Computed values

formula; symmetry; case; theory; remark; ionization energy [eV]; measured
corundum-type In2O3; R-3c; (0001) surface, 7.3 Å film; revPBE; -; 6.59; In2O3 (Ia-3): ionisation energy = 8.15 eV
Mg3ZnO4; C2/m; (010) surface, 6.0 Å film; HSE06@PBE; -; 6.16; -
ordered Ga0.75Al0.25As; Cm; (010) surface, t_film = 10.2 Å; PBE+D3(BJ); -; 4.93; -
Ta2O5; Cmmm; (010) surface, 6.5 Å film; vdW-DF; -; 5.56; -
orthorhombic GeS; Pnma; sheet, 3 layers; rev-vdW-DF2; -; 5.09; GeS (orthorhombic layered, Pnma): ionisation energy = 5.74 eV (XPS)
Cs2SnF6 (cesium hexafluorostannate(IV)); P-3m1; (11-20) surface, t_film = 9.4 Å; HSE06@PBE; -; 9.90; -
monoclinic ZrO2; P21/c; (010) surface, 5.2 Å film; LDA; -; 4.13; -
ordered Al0.5Ga0.5As; P3m1; (11-20) surface, t_film = 4.0 Å; HSE06@PBE; -; 6.05; -
BP (boron monophosphide); P-6m2; sheet, thickness 1 layer; LDA; -; 5.27; -
SnSi3; C2/m; (100) surface, 9.9 Å film, hydrogen-capped; PBEsol; -; 4.67; -
3C-carborundum; -; (110) surface, slab thickness 6.2 Å, H-passivated; PBEsol; -; 5.07; -
Hf2PS2Cl; Pm; sheet, 4-layer stack; optB86b-vdW; doubtful; 5.51; -
theta-Al2O3; C2/m; (001) surface, 11.0 Å film; HSE06@PBE; -; 7.92; -
MgSiO3; C2/m; (100) surface, 15.5 Å film; WC; -; 6.55; -
AlCl3 (aluminium trichloride); C2/m; sheet, 2-layer stack; HSE06@PBE; -; 8.80; -
GeTe (germanium(II) telluride); -; (11-20) film, approximately 13 Å thick, with Cd on the outermost Ge sites; RPBE; -; 4.57; -
monoclinic caustic soda; -; (010) surface, t_film = 8.4 Å; PBE+D3(BJ); -; 4.24; -
ordered Mg0.25Zn0.75O; R-3m; (11-20) surface, t_film = 7.6 Å; HSE03; doubtful: the step to a band edge, which was taken from another method's bands, may not hold here; 5.48; -
antifluorite Na2S; Fm-3m; (111) surface, 7.5 Å film; PBE+D3; -; 3.75; -
Ca2NH (dicalcium nitride hydride); P-3m1; (10-10) surface, t_film = 15.0 Å; r²SCAN+D3(BJ); -; 1.98; -
Na2CdSnS4; I-42m; (001) surface, t_film = 6.6 Å; PBEsol; -; 6.45; -
ordered Na0.5Li0.5S; C2/m; (010) surface, t_film = 4.6 Å; LDA; -; 5.23; -
HfO2 (hafnium(IV) oxide); -; (001) film, approximately 8 Å thick; RPBE; -; 5.05; -
MoTe2 (molybdenum(IV) telluride); -; arsenic incorporated on the tellurium sublattice (As_Te) in a sheet, dopant: As, 12.5%; HSE06; doubtful; 5.27; -
BeZn2S3; P3m1; (11-20) surface, 3.7 Å film; LDA; -; 6.61; -
BiSbSTe2; -; sheet; PBEsol; -; 5.17; -
GeCr2SiTe6; R3; sheet, 2 layers; vdW-DF; -; 5.06; -
Mg2SnSiN4; I-4; (100) surface, t_film = 9.4 Å; LDA; -; 5.26; -
ordered Ge0.5Si0.5O2; P2/c; (001) surface, t_film = 7.0 Å; PBE; -; 7.20; -
ordered PbS0.5Se0.5; Pmn2_1; (100) surface, t_film = 8.6 Å; HSE06; -; 4.87; -
MgSiN2 (magnesium silicon nitride); P3m1; (11-20) surface, t_film = 4.6 Å; PBEsol; -; 5.16; -
CaAsTe3; R-3; sheet, 3-layer stack; HSE06@PBE; -; 5.80; -